Simulation summary

Compound, Symmetry, Case, Theory, Remark, Result, experiment
KO6ScZr2, "P4/mmm, no. 123", -, MACE-MPA-0+D3(BJ) (machine-learned potential), -, lowest Γ-point phonon frequency excluding acoustic modes (imaginary reported as negative) -315.5 cm⁻¹, -
GaAlN2, P4/mmm, -3% uniaxial strain along [001], DFT-PBE, -, lowest Γ-point phonon frequency excluding acoustic modes (imaginary reported as negative) 202.4 cm⁻¹; ε∞ (isotropic average) 6.570, "Al0.5Ga0.5N (alloy, P63mc): electronic permittivity = 4.4 (film, in the basal plane, infrared ellipsometry)"
titanium nitride, -, +2.4% equibiaxial strain in (001), GFN1-xTB (tight binding), -, lowest Γ-point phonon frequency excluding acoustic modes (imaginary reported as negative) 224.7 cm⁻¹, -
alpha-quartz SiO2, P3121, -, PET-MAD-S 1.6 (machine-learned potential), -, lowest Γ-point phonon frequency excluding acoustic modes (imaginary reported as negative) 125.7 cm⁻¹, -
AlN3ScY, "P3m1, no. 156", -, PET-OMat-S (machine-learned potential), -, lowest Γ-point phonon frequency excluding acoustic modes (imaginary reported as negative) 139.1 cm⁻¹, -
CuPt-ordered As2GaIn, "R3m, no. 160", -, DFT-PBE, -, lowest Γ-point phonon frequency excluding acoustic modes (imaginary reported as negative) 49.00 cm⁻¹, -
GeNi2Pd2Si3, "Pm, no. 6", -, SevenNet-l3i5 (machine-learned potential), -, lowest Γ-point phonon frequency excluding acoustic modes (imaginary reported as negative) 77.08 cm⁻¹, -
HfSSe, P3m1, +3% shear strain between [0001] and [1-100], rev-vdW-DF2, -, lowest Γ-point phonon frequency excluding acoustic modes (imaginary reported as negative) 106.7 cm⁻¹, -
manganese selenide, "P63/mmc, no. 194", "under uniaxial strain of +1% in the [0001] direction, other dimensions fixed", PET-OMat-S (machine-learned potential), -, lowest Γ-point phonon frequency excluding acoustic modes (imaginary reported as negative) 124.2 cm⁻¹, -
MgO2Zn, "P3m1, no. 156", -, r2SCAN+rVV10, -, lowest Γ-point phonon frequency excluding acoustic modes (imaginary reported as negative) 133.3 cm⁻¹, -
Li2AgSn, F-43m, -, DFT-PBEsol, -, lowest Γ-point phonon frequency excluding acoustic modes (imaginary reported as negative) 126.5 cm⁻¹, -
LaScTe3, "P3m1, no. 156", -, MACE-MPA-0+D3(BJ) (machine-learned potential), doubtful: it relaxed to a cell whose proportions differ from the given one's by over 8%, lowest Γ-point phonon frequency excluding acoustic modes (imaginary reported as negative) 36.02 cm⁻¹, -
niobium iron antimonide half-Heusler, -, -, PET-OMat-S (machine-learned potential), -, lowest Γ-point phonon frequency excluding acoustic modes (imaginary reported as negative) 204.8 cm⁻¹, -
TiPdGe, P4/nmm, -, PET-OMAD-S (machine-learned potential), -, lowest Γ-point phonon frequency excluding acoustic modes (imaginary reported as negative) 74.51 cm⁻¹, -
MoO6W, "P21, no. 4", "under biaxial strain of +2.4% in the (001) plane, other dimensions fixed", DFT-PBEsol, -, lowest Γ-point phonon frequency excluding acoustic modes (imaginary reported as negative) 69.61 cm⁻¹, -
RuCuNb2, P4/mmm, -, PET-OMat-S (machine-learned potential), -, lowest Γ-point phonon frequency excluding acoustic modes (imaginary reported as negative) 99.32 cm⁻¹, -
BaCaO6Ti2, "P4/mmm, no. 123", +1% equibiaxial strain in (001), DFT-PBEsol, -, lowest Γ-point phonon frequency excluding acoustic modes (imaginary reported as negative) -181.9 cm⁻¹, -
boron nitride, "P63/mmc, no. 194", "under biaxial strain of +2% in the (0001) plane, other dimensions fixed", r2SCAN+rVV10, -, lowest Γ-point phonon frequency excluding acoustic modes (imaginary reported as negative) 28.87 cm⁻¹, -
rhombohedral aluminum carbide, -, +1.2% equibiaxial strain in (11-20), DFT-PBE, -, lowest Γ-point phonon frequency excluding acoustic modes (imaginary reported as negative) 168.1 cm⁻¹, -
N8Si5Zr, "Pm, no. 6", -, MACE-MPA-0 (machine-learned potential), -, lowest Γ-point phonon frequency excluding acoustic modes (imaginary reported as negative) 40.10 cm⁻¹, -
HfAuGe, I4/mmm, -, PET-MAD-S 1.6 (machine-learned potential), -, lowest Γ-point phonon frequency excluding acoustic modes (imaginary reported as negative) 31.94 cm⁻¹, -
InNi2Sb, "Immm, no. 71", pressurized to 6 GPa, PET-OMat-S (machine-learned potential), -, lowest Γ-point phonon frequency excluding acoustic modes (imaginary reported as negative) 85.26 cm⁻¹, -
GeO4Si, "Cmmm, no. 65", -, BLYP, -, lowest Γ-point phonon frequency excluding acoustic modes (imaginary reported as negative) 156.3 cm⁻¹, -
HfZr4O10, I4/m, -, DFT (r2SCAN), -, lowest Γ-point phonon frequency excluding acoustic modes (imaginary reported as negative) 113.9 cm⁻¹, -